Calculated properties

PZT 50/50 [P4mm, No. 99], under uniaxial strain of -3% in the [110] direction
functional: PBEsol
lattice parameter a: 3.932 Å
length of lattice vector c: 8.678 Å
D$_{calc}$: 8.043 g/cm³
avg. NN distance r$_{NN}$: 2.053 Å
minimum first-shell distance around Ti: 1.767 Å
largest Ti–ligand distance in the first coordination shell: 1.767 Å

TaAsCl, 2D sheet, uniaxially strained by +3.2% along a shortest lattice vector
functional: PBE
remark: doubtful: the cells may differ in a second way, such as a distortion that only some of them made, so their differences needn't come from the stated change; without LO-TO splitting
ω$_{max}$(Γ): 303 cm⁻¹

VWO$_4$ [I$\bar{4}$m2, No. 119]
functional: PBE
DOS within ~0.2 eV of E$_F$: 0.503 states/eV per atom
spin polarisation of the electronic states near the Fermi level: 75.81 %
maximum spin magnetic moment on a single atom: 2.013 Bohr magnetons

tin disulfide [Imma, No. 74]
functional: PBE+D3(BJ)
D$_{calc}$: 4.359 g/cm³
avg. NN distance r$_{NN}$: 2.522 Å
lattice parameter a: 7.602 Å
b: 8.515 Å
length of lattice vector c: 8.608 Å
closest interatomic contact involving tin: 2.511 Å
lab value: SnS2 (P-3m1): density 4.47 g/cm³

ReW$_3$S$_8$ [Pmm2, No. 25], under uniaxial strain of -2.4% in the [001] direction
functional: PBE+D3(BJ)
largest S–ligand distance in the first coordination shell: 2.415 Å
mean lateral strain ε$_{lat}$: 0.422 %

cubic gallium antimonide, constrained to the AlSb lattice
functional: LDA
remark: without LO-TO splitting
ω$_{max}$(Γ): 220 cm⁻¹
lab value: GaSb (F-43m): highest zone-centre phonon 226 cm⁻¹ (by Raman scattering, on a bulk sample)

zirconium silicon telluride [P4/nmm, No. 129], constrained to the ZrGeTe lattice
functional: r2SCAN
DOS within ~0.2 eV of E$_F$: 0.205 states/eV per atom

Ga$_2$Fe$_6$C [P4/mmm, No. 123], -1.2% (100) biaxial strain
functional: PBEsol
calculated energy band gap: 0.00 eV

PbMgGe$_2$N$_4$ [Cm, No. 8], at 8 GPa
functional: PBE
lattice parameter a: 8.934 Å
b: 5.548 Å
length of lattice vector c: 5.156 Å
D$_{calc}$: 6.760 g/cm³
avg. NN distance r$_{NN}$: 1.913 Å
minimum first-shell distance around N: 1.813 Å

NbWSe4 [P-6m2], -4.5% uniaxial strain along [1-100]
functional: rVV10
calculated energy band gap: 0.00 eV

Mg4S3Te [Cm]
functional: revPBE
calculated minimum direct energy gap: 1.973 eV

WMoO$_5$ [Amm2, No. 38]
functional: r2SCAN+rVV10
remark: doubtful: it includes the strain energy of another functional's geometry
ΔE$_f$: -2.19 eV/atom

calcium chloride [Fm$\bar{3}$m, No. 225], shear strain of +3.38% between the [110] and [001] directions
functional: PBEsol
calculated energy band gap: 4.71 eV
lab value: unstrained CaCl2 (Pnnm): band gap 10.5 eV (single crystal, XPS and quantum yield)

thortveitite-type indium germanate
functional: revPBE
orientationally averaged effective hole mass (harmonic average): 1.323 m0

Mg$_4$Te$_3$Se [P$\bar{4}$3m, No. 215]
functional: revTPSS
ΔE$_f$: -1.00 eV/atom

Zr3TiSi4 [Pm], -3% uniaxial strain along [010]
functional: PBEsol
DOS within ~0.2 eV of E$_F$: 0.300 states/eV per atom
strain energy: 9.826 meV per atom
uniaxial stress (tension positive): -6.070 GPa

Sc2InGaO6 [R3], +1.5% biaxial strain in the (0001) plane
functional: MACE-MPA-0 (machine-learned potential)
mean atomic volume: 12.0 Å³ per atom

NbTaLi$_2$O$_6$ [R$\bar{3}$, No. 148], at 2 GPa
functional: PBEsol
mean atomic volume: 10.4 Å³ per atom

Pt$_2$Ti$_2$GeSi [Pmn2$_1$, No. 31], under uniaxial strain of +1% in the [010] direction
functional: r2SCAN
lattice parameter a: 3.820 Å
b: 6.463 Å
length of lattice vector c: 7.415 Å
D$_{calc}$: 10.64 g/cm³
avg. NN distance r$_{NN}$: 2.495 Å
minimum first-shell distance around Ti: 2.649 Å

GePSe3 [P21/c]
functional: GLLB-SC
calculated minimum direct energy gap: 2.616 eV

Mg4AsI5 [I4/mmm]
functional: PBE+D3(BJ)
orientationally averaged effective hole mass (harmonic average): 0.583 m0

MoReTe4 [P-6m2]
functional: r2SCAN
remark: doubtful: it includes the strain energy of another functional's geometry
ΔE$_f$: -0.04 eV/atom

AlGa$_3$O$_6$ [Cm, No. 8], under uniaxial strain of -2% in the [001] direction
functional: LDA
mean atomic volume: 10.0 Å³ per atom

δ3-molybdenum mononitride, -1% (0001) biaxial strain
functional: PBE
mean atomic volume: 10.0 Å³ per atom
lab value: unstrained MoN (P63mc): volume 10.01 Å³/atom (diffraction)